Simulation summary

1. Hf$_{2}$PbBaO$_{6}$ in I4mm, #107: r2SCAN a 5.880 Å, c 8.369 Å, calculated density 9.154 g cm⁻³, average distance from each atom to its closest neighbor 2.187 Å
2. face-centered cubic Pd: PBE a 3.945 Å, calculated density 11.52 g cm⁻³, average distance from each atom to its closest neighbor 2.789 Å; vs experiment: a = 3.89 Å (fcc), density 12 g/cm³ (cubic, 293 K)
3. hexagonal close-packed Ru: PBEsol a 2.689 Å, c 4.250 Å, calculated density 12.61 g cm⁻³, average distance from each atom to its closest neighbor 2.632 Å; vs experiment: a = 2.706, c = 4.282 Å (hcp, 293 K), density 12.3 g/cm³ (hexagonal, 298 K)
4. AlTiSm$_{2}$O$_{6}$ in P4/mmm, #123: PBE a 3.861 Å, c 7.670 Å, calculated density 6.847 g cm⁻³, average distance from each atom to its closest neighbor 2.059 Å, shortest O–X distance (X in the first shell) 1.887 Å, maximum distance from O to its first-shell neighbors 1.949 Å
5. Sn$_{2}$Ti$_{2}$S$_{7}$Se in P3m1, #156, -1.6% uniaxial strain along [1-100]: PBE+D3(BJ) a 3.501 Å, c 23.25 Å, calculated density 4.241 g cm⁻³, average distance from each atom to its closest neighbor 2.490 Å, shortest Ti–X distance (X in the first shell) 2.409 Å, maximum distance from Ti to its first-shell neighbors 2.594 Å
6. Zr$_{2}$Se$_{3}$S in Cm, #8, -0.5% biaxial strain in the (100) plane: PBE+D3(BJ) a 13.54 Å, b-axis length 3.690 Å, c 6.380 Å, calculated density 5.330 g cm⁻³, average distance from each atom to its closest neighbor 2.610 Å, shortest Zr–X distance (X in the first shell) 2.546 Å
7. high quartz (SiO$_{2}$): r2SCAN a 5.062 Å, c 5.544 Å, calculated density 2.433 g cm⁻³, average distance from each atom to its closest neighbor 1.609 Å; vs experiment: a = 4.999, c = 5.457 Å (high quartz), density 2.53 g/cm³ (β-quartz, high-temperature phase)
8. ReBaO$_{3}$ in Pm-3m, #221, +1% biaxial strain in the (111) plane: PBE a 4.062 Å, calculated density 9.206 g cm⁻³, average distance from each atom to its closest neighbor 2.196 Å, shortest Re–X distance (X in the first shell) 2.031 Å, maximum distance from Re to its first-shell neighbors 2.031 Å, ε$_{⊥}$ (normal to the (111) plane) -0.892 %
9. In$_{2}$Cd$_{3}$Pt$_{3}$ in Pmm2, #25: PBEsol a 4.544 Å, b-axis length 5.904 Å, c 5.350 Å, calculated density 13.33 g cm⁻³, average distance from each atom to its closest neighbor 2.854 Å
10. rutile TiO$_{2}$, +1.5% uniaxial strain along [001]: PBEsol a 4.568 Å, c 2.983 Å, calculated density 4.262 g cm⁻³, average distance from each atom to its closest neighbor 1.954 Å, shortest O–X distance (X in the first shell) 1.954 Å, maximum distance from O to its first-shell neighbors 1.968 Å; vs experiment: unstrained TiO2 (rutile, P42/mnm): a = 4.593 Å, density 4.25 g/cm³
11. LaYAl2O6 in I-42m, -0.5% uniaxial strain along [001]: PBEsol a 5.266 Å, c 7.500 Å, calculated density 6.033 g cm⁻³, average distance from each atom to its closest neighbor 1.989 Å, shortest O–X distance (X in the first shell) 1.875 Å, maximum distance from O to its first-shell neighbors 1.901 Å
12. Hf$_{2}$TiSiO$_{8}$ in Pm, #6: r2SCAN a 4.576 Å, b-axis length 3.046 Å, c 9.252 Å, calculated density 7.224 g cm⁻³, average distance from each atom to its closest neighbor 1.919 Å, conventional unit-cell parameter β 91.04 degrees